formula	symmetry	case	method	remark	result	observed
monoclinic Fe2PtNi4 intermetallic	Cm	-	DFT-PBEsol	-	softest optical mode frequency at q = 0 (negative if unstable) 103.6 1/cm	-
tetragonal WRhNi2 intermetallic	P4/mmm	-	HISS	-	mean atomic volume 12.3 Å³ per atom	-
orthorhombic RuNi5 intermetallic	Pmmn	(010) surface, t_film = 3.7 Å	DFT (r2SCAN)	-	average nearest-neighbour interatomic distance 2.377 Å; slab thickness d between the centres of the outermost atoms 2.330 Å; shortest interatomic contact 2.330 Å	-
orthorhombic uranium chromium nitride U2CrN3	Immm	(010) surface, t_film = 3.7 Å	DFT (r2SCAN)	-	net magnetization 1.17 μ_B/atom	-
tetragonal copper chromium selenide Cu2CrSe4	P-42m	-	PBEsol+DMFT	-	largest screened d-shell local moment in the paramagnetic phase 0.151 μ_B; instantaneous d-shell moment (maximum over sites) 1.921 μ_B; QP mass enhancement 1.111	-
tetragonal Ni4Cu intermetallic	I4/m	(110) surface, t_film = 3.9 Å	DFT (r2SCAN)	-	net magnetization 0.63 μ_B/atom	-
hexagonal ScCo6Ge4Si2	P6/mmm	(10-11) surface, t_film = 3.7 Å	DFT-PBEsol	-	surface energy σ 1.85 J/m2	-
cubic ordered Mg0.75Hg0.25S	P-43m	substitutional bismuth impurity at the magnesium site, on 1 of 12 sublattice sites	hybrid DFT (HSE06)	-	substitution energy 4.78 eV	-
CdFe2O4	I41/amd	neutral O vacancy, 28-atom cell	DFT-PBEsol	doubtful: the moment doesn't fit the electron count, so bands are partly filled on this k-mesh	total spin magnetic moment of the cell 2.708 μ_B; highest spin moment of any atom 3.607 μ_B	-
hexagonal V4ZnC2S	P-6m2	(11-20) surface, t_film = 7.5 Å	DFT (LDA)	doubtful: it includes the strain energy of another functional's geometry	surface energy σ 2.77 J/m2	-
tetragonal CoPt intermetallic	P4/nmm	-	HLE17	-	DOS within ~0.2 eV of EF 1.092 states/eV per atom; average Fermi velocity 3.275 10⁵ m/s; spin polarisation in the vicinity of the Fermi level -73.53 %; highest spin moment of any atom 1.931 μ_B	CoPt (P4/mmm): ordered moment 1.7 μB (for Co, on a powder)
orthorhombic yttrium germanide YGe	Pnma	(100) surface, t_film = 11.8 Å	SevenNet-l3i5 (machine-learned potential)	-	surface energy σ 1.11 J/m2	-
CrMn2Co	P4/mmm	(110) surface, 6.0 Å film	DFT (r2SCAN)	doubtful	work function 4.70 eV	-
RbSbS2	P-1	neutral Rb vacancy (site 1 of 2), 32-atom cell	DFT (r2SCAN)	-	average outward relaxation of the first-neighbor shell around the defect 0.035 Å; displacement d_max of the most displaced host atom 0.361 Å	-
WMo9Ge6	C2	neutral N interstitial, 32-atom cell, from the pure elements	DFT-PBEsol	-	formation energy E_f 1.22 eV	-
hexagonal uranium copper antimonide UCuSb	P63/mmc	substitutional tantalum impurity at the uranium site, on 1 of 12 sublattice sites	DFT-PBEsol	-	lattice constant a 4.860 Å; c-axis length 5.531 Å; doped-site bond distance d_avg, averaged over the 14 nearest neighbours 3.010 Å; relative change in mean atomic volume -1.555 %	-
tetragonal iron nitride Fe8N	I4/mmm	(101) surface, t_film = 12.4 Å	hybrid DFT (HSE06)	-	net magnetization 2.51 μ_B/atom	-
hexagonal Sc4CuC2Sb	P-6m2	substitutional tin impurity at the antimony site, on 1 of 4 sublattice sites	DFT (r2SCAN)	doubtful: the cells may differ in a second way, such as a distortion that only some of them made, so their differences needn't come from the stated change	substitution energy 0.20 eV	-
Hf3Ta4C7	R-3m	B substituting for C (site 4 of 4), 4.76% B	DFT (r2SCAN)	-	lattice constant a 3.213 Å; c-axis length 55.00 Å; doped-site bond distance d_avg, averaged over the 6 nearest neighbours 2.260 Å; relative change in mean atomic volume 0.390 %	-
tetragonal molybdenum boride Mo3B2	P4/mbm	-	r2SCAN+SOC	-	DOS within ~0.4 eV of EF 0.481 states/eV per atom	-
hexagonal Mn5Co intermetallic	P-62m	(10-10) surface, t_film = 3.7 Å	PBEsol+SOC	doubtful	net magnetization 1.07 μ_B/atom	-
InBP2	P3m1	(11-20) surface, 5.4 Å film	r2SCAN+SOC	-	ionization potential (IP) 4.99 eV	-
orthorhombic Sr2OTe	Cmcm	(110) surface, t_film = 16.2 Å	HISS+SOC	-	calculated band-gap energy 2.56 eV	-
monoclinic Hf3Fe8Ga intermetallic	Cm	neutral gallium-on-iron antisite defect (site 4 of 4), periodic cell with 36 atoms	DFT-PBEsol	-	average outward relaxation of the first-neighbor shell around the defect 0.031 Å; displacement d_max of the most displaced host atom 0.079 Å	-